1. w-aluminium nitride, ε_biax = -2.4% in the (0001) plane: DFT (LDA) (remark: without LO-TO splitting) highest optical phonon frequency at Γ 755 cm^-1 [expt.: AlN (F-43m): highest zone-centre phonon 646 cm⁻¹ (film, infrared spectroscopic ellipsometry)]